Simulation summary

According to DFT (r2SCAN), YScTe<sub>2</sub>Se<sub>2</sub> (C2/c, No. 15) has a volume of 28 Å³ per atom.
At the DFT (r2SCAN) level, SrPb<sub>3</sub> (R-3m, No. 166) shows a volume of 37 Å³ per atom. Experimentally, SrPb3 (P4/mmm) has a volume of 30.84 Å³/atom (diffraction).
At the DFT (r2SCAN) level, ZnGa3Al2As6 (P-4m2) shows a volume of 23 Å³ per atom.
According to DFT (r2SCAN), Ti<sub>5</sub>C<sub>4</sub>O (I4/m, No. 87) has a volume of 10 Å³ per atom.
According to HSE06+D3, TlInSe<sub>2</sub> (R-3m, No. 166) has a volume of 26 Å³ per atom. Experiment gives TlInSe2 (I4/mcm) a volume of 27.77 Å³/atom (diffraction).
According to DFT (r2SCAN), Cs<sub>2</sub>WO<sub>4</sub> (C2/m, No. 12) has a volume of 23 Å³ per atom.
At the DFT (r2SCAN) level, MgRhIn<sub>4</sub> (Pmma, No. 51) shows a volume of 22 Å³ per atom.
At the hybrid DFT (HSE06) level, ScAl4N5 (R3m) shows a volume of 11 Å³ per atom.
According to r2SCAN+rVV10, CsNa<sub>3</sub>Ga<sub>4</sub>Sb<sub>16</sub> (Pm, No. 6) has a volume of 32 Å³ per atom.
At the r2SCAN+rVV10 level, Cs2AuIn3Te6 (C2/c) shows a volume of 39 Å³ per atom.
According to DFT (r2SCAN), Ti<sub>4</sub>ReOs<sub>3</sub> (Im-3m, No. 229) has a volume of 15 Å³ per atom.
According to r2SCAN+rVV10, As<sub>2</sub>SeS<sub>2</sub> (Pmn2<sub>1</sub>, No. 31) has a volume of 27 Å³ per atom.